First-principles data

Crystal  Space group  Case  experiment  Method  Remark  Cell volume per atom [Å^3/atom]
Sr2RhCdN  No. 123  -2% [001] uniaxial strain  -  LDA  -  21.2
CoNi2Cu2  No. 44  -  -  r2SCAN  -  10.9
Ca2IrO4  No. 139  -  Ca2IrO4 (P-62m): volume 11.70 Å³/atom (diffraction)  MACE-MPA-0 (machine-learned potential)  -  13.1
Zn5In2S8  No. 119  -  -  r2SCAN  -  21.6
UIrAl  No. 189  -  -  N12  -  18.4
Hf2Zr2Se7Te  No. 8  -  -  rVV10  -  26.7
La2Pt2CuAuZn4  No. 115  +2.25% [110] uniaxial strain  -  PET-OMAD-S (machine-learned potential)  -  18.9
Ti3Ni4  R-3  at 9 GPa  Ti3Ni4 (R-3) at ambient pressure: volume 13.03 Å³/atom (293 K, diffraction)  PBEsol  -  12.1
zirconium monotelluride (ZrTe)  No. 225  -  ZrTe (P-6m2): volume 23.68 Å³/atom (diffraction)  HSE06  -  24.7
AgAuS  No. 15  -  -  r2SCAN+D3(BJ)  -  22.1
Pb2Sn2SeS3  Cmmm  -  -  MACE-MPA-0 (machine-learned potential)  -  26.9
W2Se  No. 12  -  -  PBEsol  -  17.6
C10H2I2O2S2  No. 14  -  volume 16.37 Å³/atom (93 K, diffraction)  rVV10  -  15.9
Pb5HgSe6  No. 12  -0.75% (001) biaxial strain  -  PET-OMAD-S (machine-learned potential)  -  27.3
ZrHf2Al4  No. 139  -  -  r2SCAN  -  18.9
Ta3NbO10  No. 8  at p = 4 GPa  -  r2SCAN  -  13.6
Ba4SrMgN2Bi2  No. 65  -  -  SevenNet-0 (machine-learned potential)  -  31.8
InGa3PSb3  No. 38  -3% (100) biaxial strain  -  PBEsol  -  26.6
IrNiCu2  No. 12  -2% (100) biaxial strain  -  PET-OMat-S (machine-learned potential)  -  12.0
Ba2CuSi2O7  No. 113  at p = 6 GPa  Ba2CuSi2O7 (P-421m) at ambient pressure: volume 15.19 Å³/atom (diffraction)  HSE06  -  14.4
antiperovskite Li3SeH  -  -0.5% (111) biaxial strain  -  HSE06  -  11.9
layered lithium chromite  -  -0.8% [0001] uniaxial strain  unstrained LiCrO2 (R-3m): volume 8.76 Å³/atom (diffraction)  rigid-ion Morse (force field)  not the ground state  8.7
Ir4Rh4Zn4Al3Ge  No. 111  -  -  PET-OMAD-S (machine-learned potential)  -  13.3
Ge2H4O2SSe  Pc  -  -  HSE06+D3  -  14.9